Simulation summary

lead orthosilicate (Pb2SiO4) (Pnma), external pressure of 5 GPa | SevenNet-0 (machine-learned potential) | volume: 14.6 Å³ per atom [measured: Pb2SiO4 (C2) at ambient pressure: volume 16.01 Å³/atom (diffraction)]
Zr2NiGeSi (C2/m), +2.4% biaxial strain in the (001) plane | PBEsol | volume: 16.5 Å³ per atom
MgLa2FeO6 (C2/m), external pressure of 6 GPa | r2SCAN | volume: 11.1 Å³ per atom
CsZnP (P-6m2) | PBEsol | volume: 27.3 Å³ per atom